First-principles data

At the r2SCAN level, Ti₃NbP₃ [Pm-3m, #221] shows a mean atomic volume of 17.2 Å3/atom. At the r²SCAN+rVV10 level, Sr₄SnN₄ [P-1, #2] shows a mean atomic volume of 19.1 Å3/atom. At the r²SCANh level, Pb₈Zr₇WO₂₄ [Pm-3m, #221] shows a mean atomic volume of 14.1 Å3/atom. At the r2SCAN level, LiGd [P4/nmm] shows a mean atomic volume of 27.2 Å3/atom. At the r2SCAN level, Sc₂Zr₃N₄ [P-3m1, #164] shows a mean atomic volume of 13.1 Å3/atom. At the r2SCAN level, La2MnSb4 [P-4m2] shows a mean atomic volume of 29.6 Å3/atom. At the r²SCAN+rVV10 level, alpha-SnTe shows a mean atomic volume of 31.9 Å3/atom. In the lab, SnTe (Fm-3m) shows a volume of 31.45 Å³/atom (diffraction). According to PBEsol, La₃Pd₃Zn₈ [Immm, #71] has a mean atomic volume of 18.5 Å3/atom. According to r2SCAN, SrMg₆Sn₂ [P4/mmm, #123] has a mean atomic volume of 25.8 Å3/atom. At the r2SCAN level, MnP-type IrSi [Pnma] shows a mean atomic volume of 14.1 Å3/atom. As measured, it has a volume of 13.99 Å³/atom (diffraction). According to r2SCAN, ScFe₆Al₆ [Immm, #71] has a mean atomic volume of 13.7 Å3/atom. At the r2SCAN level, Cs₃(O₂)₂ [Fdd2, #43] shows a mean atomic volume of 25.2 Å3/atom.